DFT results

GFN1-xTB (tight binding) gives GaInPAs (P3m1) (under biaxial strain of -0.8% in the (0001) plane) an elastic strain energy of 1.222 meV per atom and a mean in-plane stress σ<sub>∥</sub> (positive = tensile) of -0.991 GPa.
GGA-PBEsol gives HfMoN2 (P-6m2) (-0.8% uniaxial strain along [1-100]) an average lateral strain of 0.319 %.
PBE+D3(BJ) gives Li<sub>7</sub>NaO<sub>4</sub> (P-43m) (remark: doubtful) a hole eff. mass (directional harmonic avg.) of 1.520 m_0.
GGA-PBE gives TiMoHfN<sub>3</sub> (Imm2) (under biaxial strain of +3% in the (001) plane) an electronic DOS in a window of about ±0.2 eV centered on the Fermi energy of 0.461 states/eV per atom, an elastic strain energy of 27.16 meV per atom and a mean in-plane stress σ<sub>∥</sub> (positive = tensile) of 13.32 GPa.
GGA-PBEsol predicts that BHfN<sub>2</sub>Cl (I-4m2) has a static relative permittivity of 16.6.
r²SCAN predicts that LaTeCl (P4/nmm) (uniaxially strained by -3.6% along [110]) has a CBM effective mass of 0.42 m_0.
MACE-MPA-0 (machine-learned potential) gives BiAuO<sub>2</sub> (P4mm) (remark: doubtful: it relaxed to a cell whose proportions differ from the given one's by over 8%) a softest optical mode frequency at q = 0 (negative if unstable) of 59.77 1/cm.
GGA-PBE predicts that Ti2C (R-3m) (-0.5% biaxial strain in the (10-10) plane) has a mean atomic volume of 13.2 Å³/atom.
PBE+D3(BJ) gives NaCl-type LaN (biaxially strained by +3% in the (001) plane, cell otherwise fixed) an elastic strain energy of 28.61 meV per atom and a mean in-plane stress σ<sub>∥</sub> (positive = tensile) of 7.736 GPa.
GGA-PBEsol gives PdFe<sub>2</sub>Ru (P4/mmm) (under biaxial strain of +1.5% in the (100) plane) (remark: not the ground state) a magnetic moment per atom of 1.70 Bohr magnetons per atom.
LDA predicts that HfTa<sub>2</sub>C<sub>3</sub> (I4/mmm) has a calculated E<sub>g</sub> of 0.00 eV.
SevenNet-l3i5 (machine-learned potential) gives AlIn<sub>2</sub>GaO<sub>6</sub> (R3) (remark: without LO-TO splitting) a maximum zone-center phonon frequency (no LO-TO splitting) of 638 1/cm.
GGA-PBEsol predicts that CuCo (Imma) has a D<sub>calc</sub> of 9.353 g/cm3, an average nearest-neighbor distance of 2.478 angstrom, a cell length a of 4.992 angstrom, a b-axis length of 6.930 angstrom and a cell length c of 5.028 angstrom.
GGA-PBEsol predicts that Al<sub>2</sub>GaBN<sub>4</sub> (Cm) has a CBM effective mass of 0.37 m_0.
CHGNet 0.3.0 (machine-learned potential) predicts that SrTiO3 (P63/mmc) (+2.4% biaxial strain in the (0001) plane) has a mean atomic volume of 13.1 Å³/atom. Experimentally, unstrained SrTiO3 (Pm-3m) has a volume of 11.91 Å³/atom (diffraction).
GW (G0W0 from PBE) predicts that trigonal Te (P3121) has a calculated minimum direct energy gap of 0.474 eV. Experiment gives it a band gap of 0.34 eV (crystalline Te).
PET-OMat-S (machine-learned potential) gives VZr<sub>2</sub>HfO<sub>8</sub> (I-42m) a softest optical mode frequency at q = 0 (negative if unstable) of 82.48 1/cm.
LDA gives cubic vacancy-ordered double perovskite SnRb<sub>2</sub>I<sub>6</sub> (remark: doubtful: it includes the strain energy of another functional's geometry) a formation energy per atom of -1.19 eV atom⁻¹.
PET-OMAD-S (machine-learned potential) predicts that a 2D form of Ge<sub>2</sub>PBr (strained -2% along both in-plane axes) has a softest optical mode frequency at q = 0 (negative if unstable) of 44.97 1/cm.
GGA-PBEsol predicts that RuTiO<sub>3</sub> (R3c) (at 2.5 GPa) has a mean atomic volume of 9.9 Å³/atom.
GLLB-SC gives Ge<sub>3</sub>Si<sub>3</sub>N<sub>8</sub> (C2) a calculated E<sub>g</sub> of 4.96 eV.
HSE06@PBE predicts that orthorhombic AlAgO<sub>2</sub> (biaxially strained by +2.4% in the (010) plane, cell otherwise fixed) has a calculated E<sub>g</sub> of 2.33 eV. In the lab, unstrained AlAgO2 (orthorhombic β, Pna21) shows a band gap of 2.95 eV.
r²SCAN gives cubic ZnS (under biaxial strain of +1.2% in the (001) plane) a CBM effective mass of 0.18 m_0. Measurements on unstrained ZnS (zincblende, F-43m) find an electron mass of 0.3 m_e (298 K).
LAK predicts that Mg<sub>3</sub>Si<sub>2</sub>GeAs<sub>6</sub> (P31m) has an electronic DOS in a window of about ±0.4 eV centered on the Fermi energy of 0.163 states/eV per atom.